PBEsol predicts that the (100) surface plane of SnIn2AgSr (I4mm) (film thickness 9.2 Å) has a γ_surf of 0.70 J m⁻². PBEsol gives the (110) surface plane of SnVO4 (I41md) (film thickness 13.9 Å) a DOS within ~0.2 eV of EF of 0.364 states/eV per atom, a spin polarisation of the electronic states near the Fermi level of 77.83 % and a highest spin moment of any atom of 0.884 Bohr magnetons. r2SCAN gives Sb substituting for Sn (site 2 of 2) in CaSn4Se5 (Immm) (1 in 12) a lattice parameter a of 4.297 Å, a b of 6.007 Å, a cell length c of 21.08 Å, a mean dopant–neighbour distance over the 6 closest atoms of 2.948 Å and a relative variation of the volume per atom of -0.269 %. r2SCAN predicts that Rh7Al3 (C2/m) has a minimum distance between any two atoms of 2.483 Å. PBEsol gives a neutral Co vacancy (site 2 of 2) in Co6WNb (P-6m2) (supercell size: 24 atoms) (remark: doubtful) a net magnetic moment of the simulation cell (spin only) of 0.950 Bohr magnetons. LDA predicts that the (100) surface plane of Au2InSb (Pmmn) (film thickness 4.4 Å) has a DOS within ~0.2 eV of EF of 0.759 states/eV per atom. r²SCAN+rVV10 predicts that a neutral Cl vacancy (site 1 of 2) in CdPbNa2Cl6 (R3) (30-atom cell, μi = μi(pure element)) has a ΔEf of 3.78 eV. MVS gives the (100) surface of HfAuN (Pmmn) (9.2 Å film) a work function Φ of 3.64 eV. TM gives Au substituting for Ir in V2Ru3Ir3 (P-6m2) (1 in 9) a DOS within ~0.4 eV of EF of 0.981 states/eV per atom. r²SCAN+rVV10 predicts that a neutral Mn vacancy in MnCu3Al4 (P4/mmm) (32-atom cell, from the pure elements) (remark: doubtful: it includes the strain energy of another functional's geometry) has a ΔEf of 1.29 eV. HSE06 predicts that ordered KYSiSe0.5S3.5 (P1) has a mixing enthalpy with respect to P21 KYSiS4 and P21 KYSiSe4 of 2.988 meV/atom. r2SCAN predicts that palmierite-type V2Sr3O8 has a lattice parameter a of 5.609 Å and a cell length c of 20.12 Å. When it is measured, a = 5.622, c = 20.115 Å (trigonal R-3m, 300 K, powder XRD). r2SCAN predicts that Al substituting for Ta in hexagonal TaB2 (5.56% Al-doped) has a DOS within ~0.4 eV of EF of 0.303 states/eV per atom. HSE06+D3(BJ) gives a sheet of ThOPo (P4/nmm) (1 layer) a calculated band gap of 1.43 eV. r²SCAN+D3(BJ) gives In3Bi2SbTe9 (Cm) (remark: doubtful: the gap is so narrow that the bands may be crossed or inverted) a calculated band gap of 0.11 eV. PBEsol predicts that HfPt8 (I4/mmm) has a single-crystal elastic constant C33 of 361.3 GPa, a single-crystal elastic constant C44 of 121.8 GPa, a ν_VRH of 0.340, a polycrystalline longitudinal elastic wave velocity vl of 4.381 km/s, an aggregate shear-wave velocity VS of 2.157 km/s and a Debye temperature from elastic wave velocities of 290.0 K. PBEsol predicts that Al8RhCoRu6 (Cmmm) has a mixing enthalpy with respect to I4/mmm Ru3CoAl4 and I4/mmm Ru3RhAl4 of 0.823 meV/atom. optB86b-vdW gives the (001) surface plane of Cu4Y (I4/mmm) (film thickness 8.9 Å) a DOS within ~0.2 eV of EF of 0.569 states/eV per atom. LDA predicts that the (11-20) surface of LaCuS2 (P3m1) (12.1 Å film) has a CBM depth below vacuum of 2.75 eV. SevenNet-0 (machine-learned potential) predicts that NiHfMg (P-62m) has a single-crystal elastic constant C44 of 32.73 GPa, a frequency of the highest optical mode at Γ in the computed cell of 279.7 cm-1, a ν_VRH of 0.454, a polycrystalline longitudinal elastic wave velocity vl of 3.818 km/s, an aggregate shear-wave velocity VS of 1.106 km/s and a Debye temperature from elastic wave velocities of 146.1 K. HISS gives a (100) thin film of RhMnSrGe2 (roughly 8 Å in thickness, outermost Mn sites occupied by Fe) a DOS within ~0.2 eV of EF of 0.289 states/eV per atom, a spin polarisation of the electronic states near the Fermi level of 18.24 % and a highest spin moment of any atom of 4.022 Bohr magnetons. WC gives a neutral Po vacancy (1-fold site) in PoS (P1) (24-atom cell, S-rich) (remark: doubtful: it includes the strain energy of another functional's geometry) a ΔEf of 1.23 eV. PBEsol+U predicts that Mo3Ni2O8 (P63mc) has a calculated widest band gap in the vicinity of the Fermi level of 2.307 eV and a calculated HOMO-LUMO gap of 2.307 eV. Measurements on Mo3Ni2O8 (P63mc) find a band gap of 1.7 eV (polar hexagonal A2Mo3O8 (kamiokite type), single crystal, optical transmittance). PBEsol gives Pd substituting for Mg in akimotoite (MgSiO3) (site fraction 1/8) a net magnetic moment of the simulation cell (spin only) of 2 Bohr magnetons and a highest spin moment of any atom of 1.225 Bohr magnetons. PBEsol predicts that ordered Mg0.2Zn0.8S0.8Se0.2 (Imm2) has an aggregate shear-wave velocity VS of 2.682 km/s and a Debye temperature from elastic wave velocities of 327.0 K. PET-OMAD-S (machine-learned potential) gives Ge substituting for Al (site 2 of 2) in In2AlP3 (Pm) (1 in 4) a substitutional energy of 1.32 eV. optB86b-vdW predicts that Hf substituting for Zr (site 3 of 3) in RuZr5 (P4/mmm) (site fraction 1/20) has a DOS within ~0.4 eV of EF of 1.157 states/eV per atom. HSE06 gives As substituting for Ge (site 12 of 13) in SnGe13 (P1) (site fraction 1/26) a DOS within ~0.4 eV of EF of 0.158 states/eV per atom. vdW-DF2 gives Cu2Ag8Mn (C2/m) a DOS within ~0.4 eV of EF of 0.342 states/eV per atom, a spin polarisation of the electronic states near the Fermi level of -20.63 % and a highest spin moment of any atom of 3.772 Bohr magnetons. HSE06 predicts that the (010) surface of CaYAgS3 (P21/m) (7.8 Å film) has a mean nearest-neighbour distance of 2.615 Å, a vertical distance between the film's topmost and bottommost nuclei of 6.898 Å and a minimum distance between any two atoms of 2.507 Å. PBEsol gives the (100) surface plane of CuRh2Mo (I4/mmm) (film thickness 7.7 Å) a calculated band gap of 0.00 eV. PBEsol gives a neutral Sb interstitial in Y5ScSb6 (C2/m) (36-atom cell, from the pure elements) a ΔEf of 3.44 eV.